Calculations on the (001) surface of CdCl2 in Pnnm (3.9 Å film) with HSE06 yield a computed band gap of 4.68 eV. In experiments on bulk CdCl2 (phase not stated), the band gap is 6.7 eV (35 K, approximate, onset of interband transition above exciton peak, reflectance).

With PBE0@PBE, we obtain for Cs2Te3 in Cmc21 a computed band gap of 1.60 eV.

With HSE06@PBE, we obtain for ZnCdMgTe3(11-20) in P3m1 (9.1 Å thick) a computed band gap of 2.47 eV.

Calculations on GaInSc2O6(10-10) in P-3m1 (11.7 Å thick) with rSCAN yield a computed band gap of 2.48 eV.

Calculations on CoMnV2(110) in P4/mmm (4.0 Å thick) with r²SCAN (remark: doubtful) yield a computed band gap of 0.00 eV.

With HSE06+D3(BJ), we obtain for ilmenite sodium metaniobate(10-11) (8.9 Å thick) a computed band gap of 5.31 eV. When bulk NaNbO3 (Pbcm) is measured, the band gap is 3.28 eV (approximate).

With HSE06@PBE, we obtain for an atomically thin sheet of Sb4S3Te3 in Cm (layer number N = 1) a computed band gap of 1.04 eV.

Calculations on GaAlP2O8 in C2 with HSE06 yield a computed band gap of 6.90 eV.

With PBE, we obtain for In3PAsSb(11-20) in P3m1 (6.6 Å thick) a computed band gap of 0.55 eV.

Calculations on Sb4S3Se3 in P21/m with PBE+D3(BJ) yield a computed band gap of 0.78 eV. As measured, Sb4S3Se3 (alloy, Pnma) has a band gap of 1.33 eV (nanostructure, optical absorption).

With HSE03, we obtain for hafnium(IV) oxide(100) in Pca21 (5.3 Å thick) (remark: doubtful: the cells may differ in a second way, such as a distortion that only some of them made, so their differences needn't come from the stated change) a computed band gap of 5.29 eV. Measurements on HfO2 (phase not stated) find a band gap of 6.0 eV (gate oxide).

With HSE06, we obtain for tetragonal gamma-lithium aluminium oxide a computed band gap of 6.50 eV.

Calculations on germanium(IV) oxide in P6422 with HSE06@PBE yield a computed band gap of 4.85 eV. When GeO2 (rutile, P42/mnm) is measured, the band gap is 4.68 eV.

With HSE06@PBE, we obtain for GeHf2O6 in C222 a computed band gap of 5.98 eV.

With PBE0@PBE, we obtain for an atomically thin sheet of γ-gallium monoselenide in R3m (2 monolayers) a computed band gap of 2.83 eV. Experimentally, GaSe (R3m) has a band gap of 2.3 eV (film, doped, 3 layers, 77 K, Scanning tunnelling spectroscopy).

With PBEsol, we obtain for an atomically thin sheet of platinum disulphide a computed band gap of 1.80 eV.

Calculations on a film with its surfaces parallel to the (001) planes of rubidium bromide (ca. 10 Å thick, outermost rubidium exchanged for potassium) with PBE yield a computed band gap of 4.29 eV.

With r2SCANh, we obtain for an atomically thin sheet of boron nitride a computed band gap of 5.80 eV.

Calculations on an atomically thin sheet of GaInSeTe in Cm (3 monolayers) with HSE06@PBE yield a computed band gap of 0.98 eV.

Calculations on ZnCdBe2Te3Se(010) in Cm (8.2 Å thick) with PBEsol yield a computed band gap of 2.11 eV.

With PBEsol, we obtain for discandium trisulfide(010) in C2/m (10.9 Å thick) a computed band gap of 1.32 eV. As measured, bulk Sc2S3 (Fddd) has a band gap of 2.78 eV.

Calculations on hexagonal tungsten silicide(0001) (13.3 Å thick) with r²SCAN yield a computed band gap of 0.00 eV. Measurements on WSi2 (hexagonal, P6222) find a band gap of 0.4 eV (film, from temperature dependence of resistivity, resistivity versus temperature).

Calculations on the (10-10) surface of wurtzite AlN in P63mc (10.8 Å film) with HSE06+D3(BJ)-ATM yield a computed band gap of 3.87 eV. In experiments on bulk AlN (wurtzite, P63mc), the band gap is 6.0 eV (300 K).

Calculations on Pb2SSe in R-3m with PBEsol yield a computed band gap of 0.39 eV. When PbS0.5Se0.5 (alloy, Fm-3m) is measured, the band gap is 0.33 eV (300 K).